Computed values

iron zinc gallium nitride Fe4ZnGaN2 (P-6m2)
functional: r²SCAN
volume: 10.7 Å³ per atom

CdZn2SeTe2 (P3m1), +1.5% uniaxial strain along [11-20]
functional: Stillinger-Weber (force field)
volume: 28.2 Å³ per atom

CsCl-type RuGa, -1.5% (001) biaxial strain
functional: TM
volume: 13.3 Å³ per atom
experimental value: unstrained RuGa (Pm-3m): volume 13.64 Å³/atom (diffraction)

chalcostibite CuSbS2, [010] axis strained uniaxially by -2.4%
functional: r²SCAN
volume: 20.7 Å³ per atom
experimental value: unstrained CuSbS2 (Pnma): volume 20.69 Å³/atom (diffraction)

silver hydride AgH (P63mc)
functional: optB88-vdW
volume: 11.8 Å³ per atom

intermetallic CoPd (R-3m), pressure: 9 GPa
functional: SevenNet-l3i5 (machine-learned potential)
volume: 12.9 Å³ per atom

intermetallic NbCo4Al3 (I4/mmm)
functional: GGA-PBEsol
volume: 12.0 Å³ per atom

ordered Ga0.8Al0.2P (I-4m2), pressure: 4.5 GPa
functional: r²SCAN
volume: 19.4 Å³ per atom

Li2SrNb2O7 (I4/mmm), +1% biaxial strain in the (001) plane
functional: PET-MAD-S 1.6 (machine-learned potential)
volume: 11.8 Å³ per atom
experimental value: unstrained Li2SrNb2O7 (I4/mmm): volume 11.76 Å³/atom (diffraction)

ordered Zr0.25Ti0.75O2 (Pm)
functional: SG4
volume: 12.1 Å³ per atom

intermetallic BaAuAg (C2/m), [100] axis strained uniaxially by -2.25%
functional: GGA-PBEsol
volume: 27.2 Å³ per atom

C2N2S (Cmce)
functional: r²SCAN+D3(BJ)
volume: 19.4 Å³ per atom
experimental value: C2N2S (Pbca): volume 18.88 Å³/atom (diffraction)

CBr4 (C2/c), at 8 GPa
functional: r²SCAN+D3(BJ)
volume: 21.3 Å³ per atom

intermetallic Ca2Rh3Pt (R-3m), pressure: 2.5 GPa
functional: optB88-vdW
volume: 17.8 Å³ per atom

barium aluminum hafnium oxide BaAl2HfO6 (P4/mmm)
functional: MACE-MPA-0 (machine-learned potential)
volume: 10.8 Å³ per atom

p-chloranil (C6Cl4O2), pressure: 1.5 GPa
functional: r²SCAN+rVV10
volume: 15.0 Å³ per atom
experimental value: C6Cl4O2 (P21/c) at ambient pressure: volume 16.71 Å³/atom (123 K, diffraction)

Li3SbTe4 (Cmmm)
functional: GGA-PBEsol
volume: 24.7 Å³ per atom

hafnium iron gold silicide HfFeAuSi2 (I-4m2)
functional: WC
volume: 14.9 Å³ per atom

Ta5VCr2 (I4/mmm)
functional: GGA-PBEsol
volume: 15.5 Å³ per atom

ZrCo5 (F-43m)
functional: MACE-MPA-0 (machine-learned potential)
volume: 12.8 Å³ per atom

indium silver antimonide InAg2Sb (P21/m)
functional: GGA-PBEsol
volume: 21.2 Å³ per atom

WMoIr2Co4 (Amm2), +1% biaxial strain in the (001) plane
functional: MACE-MPA-0 (machine-learned potential)
volume: 12.9 Å³ per atom

HgZn5S5Se (P3m1), -1.6% uniaxial strain along [0001]
functional: LDA
volume: 20.0 Å³ per atom

C4O2Se4 (P21/c), pressure: 3 GPa
functional: rVV10
volume: 16.4 Å³ per atom